Computed values

With r²SCAN, we obtain for Al2RhMn (space group P4/mmm, tetragonal) a calculated Eg of 0.00 eV.

Calculations on orthorhombic perovskite VCaO3 with r²SCAN+U yield a calculated Eg of 0.26 eV.

Calculations on La3SbO3 (space group C2/m, monoclinic) with r²SCANh yield a calculated Eg of 1.44 eV.

Calculations on LiTi2S3Cl3 (space group P-31m) with HSE yield a calculated Eg of 0.91 eV.

With r²SCAN+U, we obtain for Cr2PbBaO5 (space group P2, monoclinic) a calculated Eg of 1.59 eV.

With r²SCAN+U, we obtain for NiInO3 (space group R3) a calculated Eg of 1.10 eV.

Calculations on Al2ZnSe4 (space group P-3m1, trigonal) with r²SCAN yield a calculated Eg of 0.52 eV. As measured, Al2ZnSe4 (I-4) has a band gap of 3.52 eV (13 K, optical energy gap).

With r²SCAN0, we obtain for YNdCa2Li2F12 (space group P3, trigonal) (remark: 4f levels left out) a calculated Eg of 11.72 eV.

With HSE, we obtain for RbHg2O2 (space group P-1) a calculated Eg of 2.55 eV.

Calculations on SiP2O7 (space group P21, monoclinic) with HSE yield a calculated Eg of 7.96 eV.

With r²SCAN, we obtain for BiTlKF6 (space group P3, trigonal) a calculated Eg of 2.71 eV.

With GW (G0W0 from HSE06), we obtain for PbLi4O4 (space group Cmcm, orthorhombic) a calculated Eg of 4.28 eV.

With r²SCAN, we obtain for TiSrTeO5 (space group P4/mmm, tetragonal) a calculated Eg of 1.12 eV.

Calculations on GaMo2B2 (space group Cmmm, orthorhombic) (no spin) with r²SCAN yield a calculated Eg of 0.00 eV.

Calculations on Ni3PdP2 (space group P-62m) with r²SCAN yield a calculated Eg of 0.00 eV.

Calculations on Fe3Nb2Ge (space group P63/mmc, hexagonal) with r²SCAN+rVV10 yield a calculated Eg of 0.00 eV.

With r²SCAN, we obtain for VSc2CoN4 (space group Pmn21, orthorhombic) a calculated Eg of 0.00 eV.

Calculations on Th2NdSb3Te (space group Cc, monoclinic) with HSE (remark: 4f levels left out) yield a calculated Eg of 0.29 eV.

Calculations on Cd2BiK3O6 (space group C2/m, monoclinic) with GW (G0W0 from HSE06) yield a calculated Eg of 3.47 eV.

Calculations on IrCo2O4 (space group Imma, orthorhombic) with r²SCAN+U yield a calculated Eg of 0.00 eV.

Calculations on AlScCu2O4 (space group P3, trigonal) with r²SCAN yield a calculated Eg of 1.13 eV.

With HSE, we obtain for MnBeS2 (space group R3m, rhombohedral) a calculated Eg of 3.03 eV.

Calculations on Ni2P2O7 (space group C2/c) with r²SCAN+U yield a calculated Eg of 3.81 eV.

With r²SCAN, we obtain for CuCo4LiSi2 (space group P4/mmm, tetragonal) a calculated Eg of 0.00 eV.

Calculations on SnPO3Cl3 (space group P-1, triclinic) with HSE yield a calculated Eg of 4.74 eV.

Calculations on ordered Cd0.2Zn0.8Te (space group P21, monoclinic) with HSE yield a calculated Eg of 2.08 eV.

With r²SCAN+rVV10, we obtain for HgThSe4 (space group C2/m) a calculated Eg of 1.30 eV.

With r²SCAN, we obtain for TiAl2O5 (space group Pnna, orthorhombic) a calculated Eg of 2.62 eV.

Calculations on TiY3O6 (space group Cmmm, orthorhombic) with r²SCAN+U yield a calculated Eg of 0.90 eV.

With r²SCAN, we obtain for Heusler SnMnRh2 a calculated Eg of 0.00 eV.

Calculations on TlPm4Se3 (space group I4/mmm) with r²SCAN+rVV10 (remark: 4f levels left out) yield a calculated Eg of 0.00 eV.

With HSE, we obtain for RhTaO4 (space group I41md) a calculated Eg of 2.74 eV.